ordered InAs0.8Sb0.2 (I-4); HSE12; calculated band gap 0.54 eV
ZnTaTiC(11-20) surface (R3m), film thickness 4.6 Å; HISS+SOC; calculated band gap 0.00 eV
ZnCd5O6(010) surface (C2/m), film thickness 14.7 Å; HSE; calculated band gap 0.66 eV [expt.: ZnCd5O6 (alloy, Fm-3m): band gap 1.09 eV (film, ARPES)]
fluorite CaF2(311) surface, film thickness 11.4 Å; HISS; calculated band gap 8.52 eV [expt.: bulk CaF2 (Fm-3m): band gap 12.0 eV]
Ni2RhNb (Pmmn); GGA-PBEsol; calculated band gap 0.00 eV
PdCoFeMn(110) surface (P4mm), film thickness 7.7 Å; HSE; calculated band gap 0.00 eV
SnAsTe3 (P2_1/m); HSE; calculated band gap 0.00 eV
Rb2AgVSe4 (Fddd), (100) surface, 5.9 Å film; HSE; calculated band gap 0.97 eV
CsHSe, (100)-oriented film, ~10 Å thick, indexed on the ordered crystal's axes; optB86b-vdW; calculated band gap 2.39 eV
Al3Cu7Ag2 (Imm2); DFT-LDA; calculated band gap 0.00 eV
CdMg2Ir4Si (Fmm2); HSE; calculated band gap 0.00 eV
AlNi(11-20) surface (P3m1), film thickness 8.2 Å; DFT-LDA; calculated band gap 0.00 eV [expt.: bulk AlNi (CsCl structure, Pm-3m): band gap 0 eV (metallic, no gap)]